## ilmenite-type manganese metastannate
r2SCAN+U+rVV10 results
maximum magnetic moment on an individual atom: 4.20 Bohr magnetons
μ<sub>0M</sub>: 0.00 T
ferromagnetic stabilization energy relative to the lowest competing magnetic order: -13 meV per magnetic atom

## PNH<sub>4</sub> (space group P4<sub>1</sub>)
r2SCAN+D4 results
crystal density: 1.16 g/cm³
energy relative to competing phases: 39 meV atom⁻¹

## Hf2N2Te (space group C2/c)
hybrid DFT (HSE06) results
calculated bandgap energy: 1.96 eV

## Mn<sub>2</sub>CrOsO<sub>6</sub> (space group R3)
r2SCAN+U results
maximum magnetic moment on an individual atom: 4.10 Bohr magnetons
μ<sub>0M</sub>: 1.10 T
ferromagnetic stabilization energy relative to the lowest competing magnetic order: 6.9 meV per magnetic atom

## iron(IV) fluoride (FeF<sub>4</sub>) (space group Cmce)
r2SCAN+U results
gravimetric capacity when filled with Li: 368 mAh/g
mean potential for lithium intercalation: 4.83 V

## NaTcO(PO4) (space group C2/c)
DFT (r2SCAN) results
calculated bandgap energy: 1.24 eV

## Fe<sub>3</sub>TaO<sub>6</sub> (space group P1)
r2SCAN+U results
V/N: 11.0 Å³/atom

## La<sub>3</sub>CrSbN<sub>3</sub> (space group P6<sub>3</sub>/m)
r2SCAN+rVV10 results
crystal density: 6.39 g/cm³
energy relative to competing phases: 15 meV atom⁻¹
E<sub>coh</sub>: 5.62 eV per atom

## La<sub>2</sub>GeICl (space group R3m)
r2SCAN+D4 results
crystal density: 4.94 g/cm³
energy relative to competing phases: 3 meV atom⁻¹

## TlHgF<sub>3</sub> (space group Pnma)
hybrid DFT (HSE06) results
calculated bandgap energy: 2.42 eV

## Li<sub>5</sub>SiP<sub>3</sub> (space group Imm2)
LAK results
total magnetic moment per atom: 0.00 μB per atom

## perovskite HgMnO<sub>3</sub>
r2SCAN+U results
total magnetic moment per atom: 0.60 μB per atom

## Li<sub>2</sub>SnSe<sub>3</sub> (space group Cc)
DFT-PBE results
V/N: 26.4 Å³/atom
measured: volume = 25.08 Å³/atom (173 K, diffraction)

## NaLi<sub>2</sub>FeF<sub>6</sub> (space group P-31c)
r2SCAN+U results
maximum magnetic moment on an individual atom: 4.08 Bohr magnetons
μ<sub>0M</sub>: 0.00 T
ferromagnetic stabilization energy relative to the lowest competing magnetic order: -1 meV per magnetic atom

## CaPdSb (space group P6<sub>3</sub>/mmc)
DFT (r2SCAN) results
formation energy: -0.94 eV per atom

## potassium tetrafluorochlorate(III) (KClF<sub>4</sub>) (space group I4/mcm)
r2SCAN+rVV10 results
total magnetic moment per atom: 0.00 μB per atom

## Cu<sub>3</sub>AgZn<sub>4</sub> (space group Im-3m)
DFT (r2SCAN) results
crystal density: 8.75 g/cm³
energy relative to competing phases: 57 meV atom⁻¹
E<sub>coh</sub>: 2.60 eV per atom
density of states at the Fermi energy: 0.23 per eV per atom

## CaTiF6 (space group Fm-3m)
DFT (r2SCAN) results
total magnetic moment per atom: 0.00 μB per atom

## KLiTe (space group P4/nmm)
hybrid DFT (HSE06) results
calculated bandgap energy: 3.37 eV

## KMn4Sb3 (space group P4/mmm), transition: Néel
r2SCAN linear response, mean field results
mean-field Néel temperature T_N from linear-response theory: 695 K

## K3Mg4Se4Br3 (space group Pmc21)
DFT (r2SCAN) results
crystal density: 3.04 g/cm³
energy relative to competing phases: 39 meV atom⁻¹
E<sub>coh</sub>: 3.33 eV per atom

## Ba<sub>2</sub>CrWO<sub>6</sub> (space group I4/mmm)
r2SCAN+U results
V/N: 13.8 Å³/atom

## Ag2FeCl4 (space group I-42m)
r2SCAN+U results
formation energy: -0.82 eV per atom

## hexagonal Sc<sub>3</sub>In
DFT (r2SCAN) results
maximum magnetic moment on an individual atom: 0.46 Bohr magnetons
μ<sub>0M</sub>: 0.24 T
magnitude of the spin polarisation of the Fermi-level density of states: 80 %
measured: ordered moment = 0.066 μB (for Sc, magnetisation), saturation moment per atom = 0.03 μB

## CsReBr<sub>4</sub> (space group C2/c)
r2SCAN+rVV10 results
total magnetic moment per atom: 0.00 μB per atom

## beta-titanous chloride
HSE06+D3 results
formation energy: -1.90 eV per atom
measured: TiCl3 (α, BiI3 type, R-3): formation enthalpy = -691 kJ/mol

## Nb<sub>2</sub>FeB<sub>2</sub> (space group P4/mbm), non-spin-polarized
DFT (r2SCAN) results
formation energy: -0.53 eV per atom

## K<sub>2</sub>Pd<sub>3</sub>S<sub>4</sub> (space group Fmmm)
r2SCAN+rVV10 results
calculated E<sub>g</sub> (direct): 1.26 eV

## AgF2 (space group I41/a)
DFT (r2SCAN) results
max. AM spin splitting: 0.15 eV
average altermagnetic (AM) splitting of opposite-spin bands: 0.037 eV
energy by which the lowest altermagnetic ordering is favored over its best non-AM competitor: 3.0 meV per magnetic atom

## lead orthoarsenate (Pb<sub>3</sub>(AsO<sub>4</sub>)<sub>2</sub>) (space group R-3m)
DFT-PBE results
crystal density: 7.58 g/cm³
energy relative to competing phases: 45 meV atom⁻¹
E<sub>coh</sub>: 4.33 eV per atom
measured: Pb3(AsO4)2 (phase not stated): density = 7.8 g/cm³ (given as specific gravity)

## RbErO<sub>2</sub> (space group R-3m)
r2SCAN+rVV10 results
remark: 4f moments left out
total magnetic moment per atom: 0.00 μB per atom

## SnGeS3 (space group P21/c)
r2SCAN+rVV10 results
crystal density: 3.90 g/cm³
energy relative to competing phases: -5 meV atom⁻¹
E<sub>coh</sub>: 3.80 eV per atom
measured: density = 3.879 g/cm³ (monoclinic, calculated from X-ray cell)